{"compound": "UNi4Zn", "space_group": "No. 216", "method": "r2SCAN+SOC", "DOS within ~0.2 eV of EF [states/eV per atom]": 1.208}
{"compound": "Co3Ni", "space_group": "No. 166", "method": "DFT-LDA", "DOS within ~0.2 eV of EF [states/eV per atom]": 1.173, "mean Fermi speed [10⁵ m/s]": 2.899, "electron spin polarization in an energy window around EF [%]": -67.86, "largest atomic spin magnetic moment [μ_B]": 1.527}
{"compound": "Ta2Nb5", "space_group": "No. 139", "system": "+1% biaxial strain in the (001) plane", "method": "r2SCAN meta-GGA", "DOS within ~0.2 eV of EF [states/eV per atom]": 1.395, "strain energy per atom [meV per atom]": 2.674, "⟨σ∥⟩ (tension positive) [GPa]": 2.518}
{"compound": "FeCo2Rh", "space_group": "No. 139", "method": "DFT (PBEsol)", "DOS within ~0.2 eV of EF [states/eV per atom]": 1.532, "mean Fermi speed [10⁵ m/s]": 2.396, "electron spin polarization in an energy window around EF [%]": -6.15, "largest atomic spin magnetic moment [μ_B]": 2.546, "relative energy E_rel (reference: I-4m2 structure) [meV per atom]": 2.72}
{"compound": "L12 VPd3", "system": "+3% uniaxial strain along [001]", "method": "WC", "DOS within ~0.2 eV of EF [states/eV per atom]": 1.223, "electron spin polarization in an energy window around EF [%]": 86.75, "largest atomic spin magnetic moment [μ_B]": 1.338}
{"compound": "AuPSe2", "space_group": "Pm", "system": "on the lattice of AuPS2", "method": "rev-vdW-DF2", "DOS within ~0.2 eV of EF [states/eV per atom]": 0.340, "mean Fermi speed [10⁵ m/s]": 3.989}
{"compound": "FeRhPtNi", "space_group": "No. 47", "method": "DFT-LDA", "DOS within ~0.2 eV of EF [states/eV per atom]": 0.913, "mean Fermi speed [10⁵ m/s]": 3.148, "electron spin polarization in an energy window around EF [%]": 8.20, "largest atomic spin magnetic moment [μ_B]": 3.031}
{"compound": "Sb3Se4", "space_group": "R-3m", "system": "-3.6% uniaxial strain along [11-20]", "method": "r2SCAN+D3(BJ)", "DOS within ~0.2 eV of EF [states/eV per atom]": 0.254, "strain energy per atom [meV per atom]": -5.283, "uniaxial stress σ (positive in tension) [GPa]": 0.996}
{"compound": "Mn4FePtNi4", "space_group": "No. 99", "system": "+1.6% biaxial strain in the (001) plane", "method": "r2SCAN meta-GGA", "DOS within ~0.2 eV of EF [states/eV per atom]": 0.587, "electron spin polarization in an energy window around EF [%]": -53.68, "largest atomic spin magnetic moment [μ_B]": 3.743}
{"compound": "Hf3FeCu", "space_group": "Fmmm", "method": "r2SCAN meta-GGA", "DOS within ~0.2 eV of EF [states/eV per atom]": 0.831}
{"compound": "Ni3Pt4Cu", "space_group": "P4/mmm", "system": "at 10 GPa", "method": "MS0", "DOS within ~0.2 eV of EF [states/eV per atom]": 0.670, "electron spin polarization in an energy window around EF [%]": -43.25, "largest atomic spin magnetic moment [μ_B]": 1.079}
{"compound": "NaAuTe2", "space_group": "No. 12", "method": "SOGGA", "DOS within ~0.2 eV of EF [states/eV per atom]": 0.184, "mean Fermi speed [10⁵ m/s]": 8.372}
{"compound": "Ca4RhIn3", "space_group": "Pmm2", "method": "DFT (PBEsol)", "remark": "doubtful: it relaxed to a cell whose proportions differ from the given one's by over 8%", "DOS within ~0.2 eV of EF [states/eV per atom]": 0.527}
{"compound": "Co2B (dicobalt boride)", "space_group": "No. 140", "system": "-1% uniaxial strain along [110]", "method": "HSE12s", "remark": "doubtful: the cell isn't fully relaxed", "DOS within ~0.2 eV of EF [states/eV per atom]": 0.315, "electron spin polarization in an energy window around EF [%]": -58.94, "largest atomic spin magnetic moment [μ_B]": 2.326, "strain energy per atom [meV per atom]": 74.92, "uniaxial stress σ (positive in tension) [GPa]": -2.050, "measured": "unstrained Co2B (tetragonal CuAl2-type, I4/mcm): ordered moment = 0.8 μB (for Co)"}
{"compound": "rutile WO2", "space_group": "P42/mnm", "method": "TM", "remark": "doubtful", "DOS within ~0.2 eV of EF [states/eV per atom]": 0.281}
{"compound": "Zr2VSSe5", "space_group": "P3m1", "method": "MS2", "DOS within ~0.2 eV of EF [states/eV per atom]": 0.278, "electron spin polarization in an energy window around EF [%]": 65.48, "largest atomic spin magnetic moment [μ_B]": 1.486}
{"compound": "CoPd2Ni2", "space_group": "No. 107", "method": "HSE06 hybrid DFT", "DOS within ~0.2 eV of EF [states/eV per atom]": 0.442, "electron spin polarization in an energy window around EF [%]": -52.67, "largest atomic spin magnetic moment [μ_B]": 2.257}
{"compound": "La5As4Bi", "space_group": "I4/mmm", "method": "AM05", "DOS within ~0.2 eV of EF [states/eV per atom]": 0.093}
{"compound": "Ni3Au3Sn2", "space_group": "No. 6", "system": "+0.8% biaxial strain in the (001) plane", "method": "DFT (PBEsol)", "DOS within ~0.2 eV of EF [states/eV per atom]": 0.519, "strain energy per atom [meV per atom]": 0.385, "⟨σ∥⟩ (tension positive) [GPa]": 0.600}
{"compound": "SrCuGa", "space_group": "No. 194", "method": "vdW-DF-C09", "DOS within ~0.2 eV of EF [states/eV per atom]": 0.723}
{"compound": "FeMn", "space_group": "No. 51", "method": "r2SCAN meta-GGA", "remark": "doubtful", "DOS within ~0.2 eV of EF [states/eV per atom]": 1.141, "mean Fermi speed [10⁵ m/s]": 3.132}
{"compound": "ZrTiVN3", "space_group": "No. 156", "method": "r2SCAN meta-GGA", "DOS within ~0.2 eV of EF [states/eV per atom]": 0.514}
{"compound": "MoPd7", "space_group": "No. 187", "method": "r2SCAN meta-GGA", "DOS within ~0.2 eV of EF [states/eV per atom]": 0.829, "GH [GPa]": 62.56, "VRH Young's modulus [GPa]": 170.4, "C11 [GPa]": 300.8, "C12 [GPa]": 164.0, "C13 [GPa]": 144.1}
{"compound": "Hf3Ti3CoSeS", "space_group": "No. 174", "method": "DFT-LDA", "DOS within ~0.2 eV of EF [states/eV per atom]": 0.619}